VTiP₄O₁₄ (space group P1, #1); DFT-PBEsol; net magnetization 0.05 μ_B/atom
NaSbTe₂ (space group R3̄m, #166); DFT-r2SCAN; enthalpy of formation -0.54 eV per atom
C15 erbium dialuminide; MACE-MPA-0 (machine-learned potential); arithmetic mean of the Voigt and Reuss shear moduli 59.45 GPa; modulus of elasticity (Hill average) 142.3 GPa; C11 162.1 GPa; C12 36.39 GPa; C44 57.28 GPa; Poisson's ratio (Hill) 0.197
SnTiS₄, ultrathin sheet; DFT (LDA); work function φ 6.29 eV
KLaO₂ (space group P6₃/mmc, #194), under 1.5 GPa; DFT-PBE; calculated minimum direct band gap 1.402 eV
Bi₂Te₂S (space group R3̄m, #166); r²SCAN+rVV10; softest optical mode frequency at q = 0 (negative if unstable) 36.65 1/cm
cubic perovskite strontium titanium oxide, uniaxial strain ε = +2.4% along [110]; DFT-PBEsol; volume per atom 12.0 Å^3/atom; vs measured: unstrained SrTiO3 (Pm-3m): volume 11.91 Å³/atom (diffraction)
ordered Hf₀.₂₅Zr₀.₇₅O₂ (space group I4̄2m, #121); DFT-PBE; volume per atom 11.4 Å^3/atom